Simulation summary

crystal	space group	system	method	remark	result	measured
elemental sulfur	Cmme, No. 67	external pressure of 2 GPa	r2SCAN+D3(BJ)	without LO-TO splitting	maximum zone-center phonon frequency (no LO-TO splitting) 756 cm-1	S (orthorhombic S8, Fddd) at ambient pressure: highest zone-centre phonon 470 cm⁻¹ (powder, Raman)
ordered Hf0.75Ti0.25P	P3m1, No. 156	-	PBEsol+SOC	-	mean density of states in a window of roughly ±0.2 eV centred on E_F 0.287 states/eV per atom	-
AuCu2VSe4	P-42m, No. 111	-	PET-OMAD-S (machine-learned potential)	-	Voigt–Reuss–Hill shear modulus 18.67 GPa; Young's modulus (Voigt–Reuss–Hill average) 47.89 GPa; elastic stiffness coefficient c11 65.87 GPa; elastic stiffness coefficient c12 19.18 GPa; elastic stiffness coefficient c13 20.74 GPa; elastic stiffness coefficient c33 79.22 GPa	-
Hf5Hg	P4/mmm	-	DFT-PBEsol	-	lowest zone-centre optic mode frequency (negative when imaginary) 53.28 cm-1	-
TaW5	P-3m1, No. 164	-	DFT-PBEsol	-	ab-plane electron-phonon resistivity at 300 K 3.995 micro-ohm cm; phonon-limited resistivity along the c axis at 300 K 4.181 micro-ohm cm; total EPC strength λ 0.196; electron MFP at 300 K 24.72 nm	-
AlBP2	P-4m2, No. 115	-	PET-MAD-S 1.6 (machine-learned potential)	-	volume per atom 15.8 Å3/atom	-
LiHgBiF6	P3	-	DFT-PBEsol	-	lowest zone-centre optic mode frequency (negative when imaginary) 57.43 cm-1; average high-frequency dielectric constant 3.480; zero-frequency electronic refractive index (directional average) 1.865; extraordinary minus ordinary refractive index 0.046	-
La2Fe2AlSiC	Cm, No. 8	-	DFT-HSE06	-	bulk modulus B 87 GPa	-